Calculated properties

r²SCAN+U predicts that rhabdophane-type CePO₄ has a shear modulus of 49 GPa and an elastic modulus (E) of 125 GPa. As measured, CePO4 (P21/c) has a shear modulus of 58 GPa (polycrystal) and a Young's modulus of 150 GPa (polycrystal). r²SCAN+rVV10 gives Cu2SiTe2Se (space group Cc) a crystallographic density Dx of 5.69 g cm⁻³, an energy above the convex hull of competing phases of 65 meV atom⁻¹ and an energy of cohesion of 3.59 eV atom⁻¹. r2SCAN gives Mo₂AlB₂ (space group #127) a bulk modulus B0 of 277 GPa. r²SCAN+rVV10 gives Mg₂SnS₄ (space group #91) a net spin moment of 0.00 μB per atom.